{"compound": "trigonal ordered Si0.25Ge0.75O2", "space_group": "P3m1, No. 156", "method": "DFT (LDA)", "volume [Å³/atom]": 19.9}
{"compound": "tetragonal Mn-Fe-Ni compound MnFeNi2", "space_group": "I-4m2, No. 119", "method": "DFT-PBEsol", "remark": "not the ground state", "volume [Å³/atom]": 10.3}
{"compound": "monoclinic NbGaS2Se2", "space_group": "Pm, No. 6", "method": "PBE+D3(BJ)", "volume [Å³/atom]": 21.5}
{"compound": "trigonal In2NAs", "space_group": "P3m1, No. 156", "method": "PET-OMat-S (machine-learned potential)", "volume [Å³/atom]": 22.3}
{"compound": "wurtzite CdS", "space_group": "P63mc", "lab value": "volume = 25.12 Å³/atom (diffraction)", "method": "PET-OMAD-S+D3(BJ) (machine-learned potential)", "volume [Å³/atom]": 24.0}
{"compound": "rhombohedral GeSb2Se2Te2", "space_group": "R-3m, No. 166", "method": "PET-OMAD-S (machine-learned potential)", "volume [Å³/atom]": 26.3}
{"compound": "triclinic mercury magnesium zinc selenide (HgMgZnSe3)", "space_group": "P1, No. 1", "method": "DFT-PBEsol", "volume [Å³/atom]": 25.7}
{"compound": "orthorhombic lanthanum nickel aluminum antimonide (LaNiAlSb)", "space_group": "Pmn21, No. 31", "method": "SevenNet-l3i5 (machine-learned potential)", "volume [Å³/atom]": 22.5}
{"compound": "RuB2", "space_group": "Pmmn", "lab value": "volume = 8.97 Å³/atom (diffraction)", "method": "DFT (r2SCAN)", "volume [Å³/atom]": 9.0}
{"compound": "cubic Mo-Co-Ir compound Mo6CoIr", "space_group": "Pm-3, No. 200", "method": "PET-OMat-S (machine-learned potential)", "volume [Å³/atom]": 15.0}
{"compound": "alpha-MgH2", "space_group": "P42/mnm", "lab value": "volume = 10.27 Å³/atom (diffraction)", "method": "PET-MAD-S 1.6 (machine-learned potential)", "volume [Å³/atom]": 10.0}
{"compound": "orthorhombic titanium tantalum vanadium oxide (Ti2TaVO8)", "space_group": "Pmm2, No. 25", "method": "PET-OMat-S (machine-learned potential)", "volume [Å³/atom]": 18.1}